First-principles data

Q: What does HSEsol give for rutile-type zirconium(IV) oxide?
A: The calculated min. direct gap is 5.245 eV.
In experiments on ZrO2 (monoclinic, P21/c), the smallest direct gap is 5.3 eV (electron energy loss spectroscopy).

Q: What does HSE12s give for tetragonal Al2 Se1 Sn1 in #122?
A: The calculated min. direct gap is 1.627 eV.